crystal & space group & system & measured & method & calculated bandgap [eV] \\
\hline
Cu$_3$MgS$_3$Te & P3m1 & - & - & LDA & 0.00 \\
CdNb$_8$ & I4/mmm & - & - & HSE06 & 0.00 \\
Ag2HgSiS3Te & Cm & +1% biaxial strain in the (010) plane & - & r2SCAN & 0.46 \\
zinc-blende CdSe & F-43m & +0.8% biaxial strain in the (110) plane & unstrained CdSe (sphalerite, F-43m): band gap = 1.7 eV (300 K, direct) & HSE12s & 1.54 \\
silica & P2$_1$/c & - & SiO2 (amorphous): band gap = 8.9 eV (approximate) & HLE17 & 6.96 \\
YZrNO2 & I212121 & at 4 GPa & - & HSE06 & 3.48 \\
PNO$_2$F$_6$ & C2/m & at 1 GPa & - & DD-PBE0 & 9.81 \\
TaMoNiAl & F-43m & +0.75% uniaxial strain along [001] & - & LDA & 0.00 \\
CuBa$_2$P$_2$ & Cmc2$_1$ & +3% shear strain between [100] and [001] & - & PBEsol & 0.00 \\
PdRhLa$_2$B$_2$N$_2$ & P$\bar{4}$m2 & - & - & PBEsol+DMFT & 0.00 \\
Sc8HfP6 & R-3 & at 1.5 GPa & - & HSE06 & 0.00 \\
GaOs$_6$Mn & P$\bar{6}$m2 & on the lattice of MnNi6Ga & - & optB88-vdW & 0.00 \\
Al$_4$B$_2$N$_2$As$_3$P & P1 & at 10 GPa & - & r2SCAN & 0.31 \\
lanthanum oxide & Pnma & -1% biaxial strain in the (100) plane & unstrained La2O3 (P-3m1): band gap = 5.5 eV (optical edge) & r2SCAN & 2.83 \\
Ni$_3$Ru$_7$ & C2/m & - & - & HSE06 & 0.00 \\
RaSrCaFeS6 & F-43m & - & - & HSE06 & 0.00 \\